With rVV10, we obtain for h-boron nitride a minimum optical phonon frequency ω_min at the Γ point (imaginary modes negative) of 46.85 cm^-1, an average lattice thermal conductivity at 300 K of 226.7 W m⁻¹ K⁻¹, an in-plane (⊥ c) lattice thermal conductivity at 300 K of 336.8 W m⁻¹ K⁻¹, a c-axis lattice thermal conductivity at 300 K of 6.412 W m⁻¹ K⁻¹ and an average κ_L at 300 K (isotopically pure) of 277.1 W m⁻¹ K⁻¹. Experiment gives it a thermal conductivity of 0.2 W/(cm K) (hexagonal, ceramic, 293 K, hot-pressed), a thermal conductivity of 390 W/(m K) (polycrystal, in the basal plane, 295 K, steady state) and a thermal conductivity of 1.7 W/(m K) (hexagonal, polycrystal, along c, 298 K, pyrolytic BN, textured).
With DFT (LDA), we obtain for L12 ZrRh3 a volume of 14.6 Å³ per atom. Experiment gives it a volume of 15.06 Å³/atom (diffraction).
With TASK, we obtain for Mg3MoAs4 in Pmn21 an effective mass of electrons of 1.00 m_0.
Calculations on W5Nb4 in C2/m with MACE-MPA-0 (machine-learned potential) yield a bulk modulus K of 278 GPa.
With rVV10, we obtain for Sn6SiS8 in F-43m a formation enthalpy of -0.52 eV atom⁻¹.
Calculations on AsSeCl in No. 156 (-1.5% (0001) biaxial strain) with DFT (LDA) yield an E_strain of 3.675 meV atom⁻¹ and an average in-plane stress (tensile positive) of -1.721 GPa.
With PET-OMAD-S (machine-learned potential), we obtain for SnPb2SiO8 in No. 65 a bulk modulus K of 171 GPa.
With DFT (r2SCAN), we obtain for Ba2SrB2O6 in No. 166 an elastic stiffness coefficient c33 of 85.71 GPa, an elastic stiffness coefficient c44 of 24.76 GPa, a ν (Hill average) of 0.328, a polycrystalline longitudinal sound velocity of 5.104 km s⁻¹, a S-wave velocity of the polycrystalline material of 2.580 km s⁻¹ and a Debye temperature from elastic wave velocities of 349.0 K.